First-principles data

| Compound | Space group | Case | Functional | Remark | Result | experiment |
|---|---|---|---|---|---|---|
| iron aluminum boride FeAl2B6 | R-3m | germanium-on-aluminum substitution, doped with 12.5% germanium | DFT (LDA) | - | density of states within about 0.4 eV of the Fermi level 0.257 states/eV per atom; spin polarisation near the Fermi level 19.25 %; net spin moment of the cell 6.866 μB; largest spin moment on one atom 1.585 μB | - |
| potassium fluoride KF | Fm-3m | (110) facet, 5.6 Å slab | DFT-PBEsol | - | surface energy 0.4 J/m2 | - |
| L21 InCu2Sc | - | - | DFT-PBEsol | - | lattice constant a 6.317 Å; density 7.560 g/cm³; mean distance to the nearest neighbour 2.735 Å; shortest distance between two atoms 2.735 Å | a = 6.362 Å (MnCu2Al type) |
| WMo2S3Se3 | Cm | - | optB86b-vdW | doubtful: it includes the strain energy of another functional's geometry | formation energy -0.8 eV/atom | - |
| BiSbI6 | R3 | - | HSE06@PBE | - | calculated smallest direct gap 2.730 eV | - |
| TiO2 | - | (100) film, about 14 Å thick, with Se for the outermost O | DFT-PBE | - | density of states within about 0.2 eV of the Fermi level 0.331 states/eV per atom | - |
| CsGeI3 | R3m | - | DFT (LDA) | - | volume 39 Å³/atom | volume 42.79 Å³/atom (293 K, diffraction) |
| NbS2I2 | - | tellurium-on-iodine substitution in a sheet, doped with 8.33% tellurium | DFT (LDA) | - | electron affinity 5.3 eV | - |
| (001)-oriented beta-TaNO surface | - | 7.7 Å slab | DFT-PBE | - | electron affinity 5.0 eV | - |
| GaAl3As4 | P-3m1 | (11-20) surface, 3.7 Å film | DFT-r2SCAN | - | density of states within about 0.2 eV of the Fermi level 0.308 states/eV per atom | - |
| monoclinic Nb6C5 | C2/m | (110) surface, 13.6 Å film | DFT-PBEsol | - | density of states within about 0.2 eV of the Fermi level 0.438 states/eV per atom | - |
| Si5C | C2/m | arsenic-on-silicon substitution (site 1 of 5), 1 out of 20 | DFT-PBE | - | substitution energy 0.1 eV | - |
| ScZnAlO4 | R3m | (11-20) surface, 8.0 Å film | DFT-PBEsol | - | surface energy 1.2 J/m2 | - |
| titanium chromium hydride TiCrH | Amm2 | (010) facet, 6.4 Å slab | DFT-PBEsol | doubtful | work function 3.8 eV | - |
| (11-20)-oriented Zn2SSe surface | R3m | 3.9 Å slab | DFT-PBE | - | mean distance to the nearest neighbour 2.307 Å; distance between the film's outermost nuclei 2.508 Å; shortest distance between two atoms 2.269 Å | - |
| B1 MnO | - | - | PW91 | not the ground state | net magnetic moment 2.4 μB/atom | - |
| (010)-oriented Ti4CN3 surface | C2/m | 7.5 Å slab | DFT-r2SCAN | - | density of states within about 0.2 eV of the Fermi level 0.390 states/eV per atom | - |
| GaInNAs | P3m1 | - | DFT-PBE | - | formation energy 0.2 eV/atom | - |
| barium lead sulfide BaPbS2 | R-3m | (11-20) facet, 4.3 Å slab | DFT-PBEsol | - | calculated band gap 2.5 eV | - |
| MoSeTe | R3m | - | MACE-MPA-0+D3(BJ) (machine-learned potential) | - | lowest optical phonon at the zone centre (negative if imaginary) 126.3 cm⁻¹ | - |
| titanium tantalum silicide TiTaSi4 | F222 | - | DFT-PBEsol | - | volume 14 Å³/atom | - |
| cadmium tin sulfide CdSnS3 | R3m | two-dimensional (2D) nanosheet, 3-layer stack | PBE+D3(BJ) | - | mean distance to the nearest neighbour 2.567 Å; height between the outermost atoms 23.23 Å; mean spacing of the layers 8.532 Å | - |
| HfSi2 | Fddd | V substituting for Hf, 1 in 12 | DFT-PBE | - | density of states within about 0.4 eV of the Fermi level 0.316 states/eV per atom | - |
| K2SnAs2 | C2/c | Sb substituting for Sn, 1 in 6 | DFT-r2SCAN | - | net spin moment of the cell 1 μB; largest spin moment on one atom 0.091 μB | - |
| Al3P2As | P3m1 | (11-20) surface, 5.9 Å film | PET-OMat-S (machine-learned potential) | - | surface energy 0.8 J/m2 | - |
| potassium tantalum niobium oxide K2TaNbO6 | Fm-3m | - | MACE-MPA-0+D3(BJ) (machine-learned potential) | - | formation energy -2.8 eV/atom | - |
| hafnium titanium oxide HfTi3O8 | C222 | indium-on-titanium substitution (site 1 of 2), 1 out of 9 | PBEsol+U | - | net spin moment of the cell 1 μB; largest spin moment on one atom 0.387 μB | - |
| C | Fmmm | neutral native carbon interstitial, 24-atom supercell, referenced to the pure elements | PET-OMat-S (machine-learned potential) | doubtful: it includes the strain energy of another functional's geometry | formation energy 6.3 eV | - |
| (0001)-oriented ilmenite-type NiMnO3 surface | - | 9.1 Å slab | DFT-PBEsol | not the ground state; doubtful | calculated band gap 0.0 eV | NiMnO3 (rhombohedral, R-3): band gap 2.2 eV (nanostructure, UV-visible absorption) |
| Zn3SSeTe | P3m1 | neutral native sulfur interstitial, 36-atom supercell, referenced to the pure elements | DFT-PBE | doubtful: it includes the strain energy of another functional's geometry | formation energy 1.7 eV | - |
| MgSiO3 | C2/m | - | DFT (LDA) | doubtful: it includes the strain energy of another functional's geometry | formation energy -3.1 eV/atom | MgSiO3 (enstatite, Pbca): formation enthalpy -3.2038 eV/atom (298.15 K) |
| magnesium zinc oxide MgZnO2 | R-3m | - | DFT-PBEsol | - | lattice constant a 3.007 Å; lattice constant c 14.62 Å; density 5.295 g/cm³; mean distance to the nearest neighbour 2.111 Å; shortest distance between two atoms 2.101 Å | - |